When rhombohedral Sb (space group R-3m) (-2.25% biaxial strain in the (10-10) plane) is calculated with PBE+D4 (remark: doubtful: the k-mesh, or the interpolation on it, may be too coarse), the density of states within about 0.2 eV of the Fermi energy is 0.125 states/eV per atom.

We ran PBEsol on Ti (space group P6/mmm) (+1.5% shear strain between [11-20] and [0001]) and found that its density of states within about 0.2 eV of the Fermi energy is 0.963 states/eV per atom, its mean Fermi velocity ⟨v<sub>F</sub>⟩ is 2.287 10⁵ m/s, its free-carrier plasma energy averaged over all directions is 3.240 eV, its product of resistivity and electron mean free path, averaged over directions is 13.91 10⁻¹⁶ Ω m², its energy difference ΔE with respect to the unstrained lattice is 0.648 meV/atom and its shear stress is 0.837 GPa. In the lab, unstrained Ti (P63/mmc) shows a plasma energy of 2.52 eV (Drude fit by eye to infrared optical constants).